DFT results

GGA-PBEsol run on GaPN2O (Cm), +3% biaxial strain in the (001) plane, other dimensions held finished: theoretical direct gap Eg,dir = 2.811 eV
mBJ run on Sr3HfSn2O9 (P4/mmm) finished: effective mass of electrons = 0.35 m₀
PET-MAD-S 1.6 (machine-learned potential) run on ordered NaMg0.5Zn0.5As (P-4m2, No. 115), +1% biaxial strain in the (001) plane finished: energy relative to the unstrained structure = 1.190 meV/atom, half-trace of the in-plane stress tensor (compression negative) = 0.880 GPa
r²SCAN run on Fe (I4/mmm, No. 139) finished: D(E) averaged from about 0.4 eV below to about 0.4 eV above EF = 1.111 states/eV per atom, largest local spin magnetic moment μ_spin = 2.511 μB [measured: Fe (γ, Fm-3m): ordered moment 0.7 μB (for Fe, neutron diffraction)]
GGA-PBEsol run on V2TiLiO6 (Cm, No. 8), -2.4% biaxial strain in the (100) plane finished: magnetic moment = 0.30 μ_B/atom
SCAN run on Sn3PbBa2O9 (P4/mmm, No. 123) (remark: doubtful: it includes the strain energy of another functional's geometry) finished: formation energy = -2.18 eV atom⁻¹
r²SCAN+rVV10 run on wurtzite GeC (P63mc), started as wurtzite finished: theoretical direct gap Eg,dir = 3.235 eV
GW (G0W0 from PBE) run on ordered Ge0.25Si0.75 (R3m, No. 160), at 1 GPa finished: theoretical band gap = 1.02 eV
GFN1-xTB (tight binding) run on α-TiO (C2/m, No. 12) (remark: doubtful: it relaxed to a cell whose proportions differ from the given one's by over 8%) finished: atomic volume = 10.8 A^3/atom [measured: volume 10.80 Å³/atom (diffraction)]
HSE06@PBE run on rock-salt LiCl (Fm-3m, No. 225), +0.8% uniaxial strain along [001] finished: theoretical band gap = 7.83 eV [measured: unstrained LiCl (rock salt, Fm-3m): band gap 9.4 eV (mostly low-temperature values)]
GGA-PBE run on orthorhombic InS, at 2 GPa finished: theoretical direct gap Eg,dir = 1.516 eV [measured: InS (orthorhombic, Pnnm) at ambient pressure: smallest direct gap 2.58 eV (single crystal, 10 K, optical absorption)]
GGA-PBEsol run on TaAlSr2O6 (P4/mmm, No. 123) finished: a = 3.924 Å, c lattice constant = 7.797 Å, crystallographic density Dx = 6.627 g/cm³, nearest-neighbor distance averaged over all atoms = 2.080 Å, smallest first-neighbour distance of tantalum = 1.960 Å, first-shell Ta bond distance (max.) = 1.962 Å
MACE-MPA-0 (machine-learned potential) run on MoNbTiSi6 (P2, No. 3), +0.75% biaxial strain in the (001) plane finished: atomic volume = 14.2 A^3/atom
GGA-PBEsol run on ordered Mg0.5Zn0.5S0.75Se0.25 (P3m1, No. 156) finished: direction-averaged hole mass mh (harmonic mean) = 0.595 m₀
GGA-PBEsol run on HfRhGe (P-62m) finished: atomic volume = 16.0 A^3/atom
GLLB-SC run on ordered Hg0.5Zn0.5S (Cm, No. 8), +0.8% biaxial strain in the (001) plane finished: theoretical direct gap Eg,dir = 1.353 eV